DFT results

Compound & Symmetry & Case & expt. & Method & Remark & Result \\
\hline
tetragonal Ge1 Mg1 O2 & P4/nmm & - & - & GGA-PBEsol & - & theoretical smallest direct gap 2.159 eV \\
monoclinic Al3 Ga1 O8 Zn2 & Cm & - & - & MACE-MPA-0 (machine-learned potential) & without LO-TO splitting & highest zone-center phonon frequency 798 cm⁻¹ \\
trigonal Ag3 Al3 Cu4 & P3m1 & (0001) plane strained biaxially by +4.5% & - & r²SCAN & - & volume 15 Å³ per atom \\
Cs2NaAlCl6 & Fm-3m & -3% biaxial strain in the (001) plane, other dimensions held & - & PBE+D3(BJ) & - & theoretical band gap 4.2 eV \\
simple cubic tin & - & - & Sn (I41/amd): volume = 27.05 Å³/atom (diffraction) & WC & - & volume 28 Å³ per atom \\
tetragonal Co1 Cu1 Ni1 & I4mm & -0.5% uniaxial strain parallel to [110] & - & GGA-PBEsol & - & mean transverse strain 0.191 % \\
monoclinic Pt1 Te4 V1 & P2/m & +0.75% uniaxial strain parallel to [001] & - & DFT-LDA & - & density of states within about 0.2 eV of the Fermi level 0.650 states/eV per atom; spin polarisation near the Fermi level 53.09 %; largest spin moment on one atom 1.614 μB \\
RbNiCl3 & P63/mmc & +2% uniaxial strain along [0001] & - & GGA-PBE & - & net magnetic moment 0.4 μB per atom \\